1. HfTiZr2O8 in P-42m, +3% uniaxial strain along [001], other dimensions held: GGA-PBE average nearest-neighbor distance 2.016 angstrom, shortest bond length from O to its first coordination sphere 1.878 angstrom
2. YF$_3$ in Pm$\bar{3}$m, #221: r²SCAN volume per atom 20.5 Å3/atom; vs measured: YF3 (Pnma): volume 11.95 Å³/atom (diffraction)